Task: estimate the PBEsol result for the (100) surface plane of ferruccite (NaBF4) (Cmcm, no. 63) (d_slab = 3.4 Å).
Answer: ionization energy 9.2 eV

Q: What does PET-OMat-S (machine-learned potential) give for Pt2NiAgAl6 (P3m1, no. 156)?
A: The elastic stiffness coefficient c44 is 65.26 GPa, the polycrystalline Poisson's ratio ν (Hill average) is 0.281, the polycrystalline P-wave velocity is 5.360 km s⁻¹, the aggregate shear-wave velocity VS is 2.956 km s⁻¹ and the Debye temperature derived from elastic moduli is 388.9 K.

Q: What does r2SCAN+rVV10 give for Co5CuGa4(101) (P4/mmm, no. 123) (d_slab = 11.1 Å) (remark: doubtful: it includes the strain energy of another functional's geometry)?
A: The E_surf is 2.3 J m-2.

Q: What does HISS give for AgCdInS3(010) (Cm, no. 8) (d_slab = 6.1 Å)?
A: The theoretical band gap Eg is 2.7 eV.

Q: What does optB86b-vdW give for a neutral vacant Cr site in Ta2CrFe (Fm-3m, no. 225) (32-atom simulation cell)?
A: The average DOS within approximately ±0.4 eV of the Fermi level is 0.671 states/eV per atom.

Task: estimate the r2SCAN result for a neutral Pb vacancy in La3PbC (Pm-3m) (40-atom cell, from the pure elements).
Answer: formation energy 4.2 eV

Task: estimate the HSE06+D3(BJ) result for a two-dimensional crystal of ScSe5 (Cmcm, no. 63) (2L) (remark: doubtful).
Answer: work function Φ 5.8 eV

Q: What does PBEsol give for TiVO4 (P2_12_12_1, no. 19)?
A: The enthalpy of formation is -2.8 eV per atom.

Q: What does r2SCAN give for Cu2Al3 (P-3m1)?
A: The unit cell dimension a is 4.095 Å and the unit-cell parameter c is 5.008 Å.
Experiment gives it a = 4.106, c = 5.094 Å (powder).

Task: estimate the r2SCAN+SOC result for Ba7ZrCa4Au4 (Imm2) (far pair) (remark: doubtful: it includes the strain energy of another functional's geometry).
Answer: defect–defect interaction energy (negative if attractive) -0.086 eV

Task: estimate the r2SCAN+rVV10 result for neutral Ca on the Fe site in double perovskite Ca2FeOsO6 (40-atom simulation cell) (remark: doubtful: the moment doesn't fit the electron count, so bands are partly filled on this k-mesh).
Answer: net spin magnetisation per cell 25.78 μB and maximum local spin moment 4.030 μB

Q: What does HSE06 give for PbB4O7 (Pmn21)?
A: The theoretical largest energy gap near the Fermi level is 5.614 eV and the theoretical E_gap (HOMO-LUMO) is 5.614 eV.

Q: What does r2SCAN give for a neutral vacant Sb site (next to 1 Al and 3 Ga) in InGa3AlSb5 (P1, no. 1) (relative to the pure elements, supercell of 30 atoms) (remark: doubtful: it includes the strain energy of another functional's geometry)?
A: The formation energy is 3.7 eV.

Q: What does LDA give for Sn substituting for Al in AgAlSiO4 (I-4) (1 in 5)?
A: The theoretical largest energy gap near the Fermi level is 1.297 eV and the theoretical E_gap (HOMO-LUMO) is 0.000 eV.

Task: estimate the r2SCAN result for Ta incorporated on the Sc sublattice in ScZr2In3 (Cmmm, no. 65) (site fraction 1/6).
Answer: average DOS within approximately ±0.4 eV of the Fermi level 0.674 states/eV per atom

Task: estimate the r2SCAN result for Na3LiTi4Ir4Sn4 (P-43m, no. 215).
Answer: average electron effective mass 0.74 m0

Task: estimate the HSE06 result for Ag substituting for Hg (site 3 of 3) in CdHg3ZnS5 (Cm) (1 in 9).
Answer: ΔE_sub 1.2 eV

Q: What does r2SCAN give for a neutral vacant Cu site in Nb2CuSn (P4/mmm, no. 123) (relative to the pure elements, supercell of 32 atoms)?
A: The formation energy is 1.7 eV.

Q: What does PBEsol+SOC give for the (110) surface plane of tetrataenite (FeNi) (d_slab = 8.7 Å)?
A: The average DOS within approximately ±0.2 eV of the Fermi level is 0.892 states/eV per atom, the maximum local spin moment is 2.901 μB and the largest magnitude of the atomic orbital moment μL is 0.070 μB.

Task: estimate the r2SCAN result for TaAs2(010) (C2/m, no. 12) (d_slab = 6.7 Å).
Answer: average nearest-neighbor distance 2.541 Å, vertical distance between the film's topmost and bottommost nuclei 5.329 Å and shortest interatomic distance d_min 2.449 Å

Q: What does HSE06 give for Se incorporated on the S sublattice in AgCuHgSiS4 (I-4, no. 82) (site fraction 1/16) (remark: doubtful: it includes the strain energy of another functional's geometry)?
A: The ΔE_sub is 0.2 eV.

Q: What does HSE06 give for neutral Xe at an interstitial site in MgFeCo3O8 (R-3m, no. 166) (26-atom simulation cell)?
A: The net spin magnetisation per cell is 6 μB and the maximum local spin moment is 3.883 μB.

Q: What does HISS give for Mo substituting for V in a sheet of VSe5 (1 in 6) (remark: doubtful: this k-mesh is coarse for a metal)?
A: The work function Φ is 4.4 eV.

Q: What does r2SCAN give for Sb4Te3SeBr4 (P3m1, no. 156)?
A: The harmonic average of the effective mass of holes over crystal directions is 0.850 m0.

Task: estimate the LDA result for Se substituting for Cl (next to 1 Au) in Cs2CuAuCl6 (I4/mmm) (1 in 18).
Answer: theoretical largest energy gap near the Fermi level 1.085 eV and theoretical E_gap (HOMO-LUMO) 0.000 eV

Task: estimate the PBEsol result for MoPd5 (Cmmm, no. 65).
Answer: average DOS within approximately ±0.2 eV of the Fermi level 0.876 states/eV per atom, Voigt–Reuss–Hill shear modulus 90.82 GPa, isotropic Young's modulus in the Voigt–Reuss–Hill (VRH) scheme 239.7 GPa, polycrystalline Poisson's ratio ν (Hill average) 0.319, polycrystalline P-wave velocity 5.357 km s⁻¹ and aggregate shear-wave velocity VS 2.760 km s⁻¹

Q: What does HISS give for Sc4AgCu(110) (P4/mmm, no. 123) (d_slab = 9.1 Å) (remark: doubtful: it includes the strain energy of another functional's geometry)?
A: The E_surf is 1.2 J m-2.

Task: estimate the HSE06 result for Mg2Pb2Se3Te(010) (P1, no. 1) (d_slab = 8.3 Å).
Answer: ionization energy 5.2 eV

Task: estimate the r2SCAN+D3(BJ)-ATM result for HfZr3Pt4Ga2Bi2 (C2, no. 5).
Answer: cell volume per atom 21 Å^3/atom

Task: estimate the HSEsol result for In2GaAlAs4 (I-42m).
Answer: theoretical largest energy gap near the Fermi level 1.060 eV and theoretical E_gap (HOMO-LUMO) 1.060 eV

Task: estimate the AM05 result for Ir incorporated on the Ta sublattice in Ba2BiTaO6 (R-3, no. 148) (site fraction 1/4).
Answer: net spin magnetisation per cell 1.999 μB and maximum local spin moment 1.114 μB

Task: estimate the r2SCAN result for neutral Ge on the vanadium site in SrGeV2O8 (P-3, no. 147) (36-atom simulation cell).
Answer: net spin magnetisation per cell 1 μB and maximum local spin moment 0.549 μB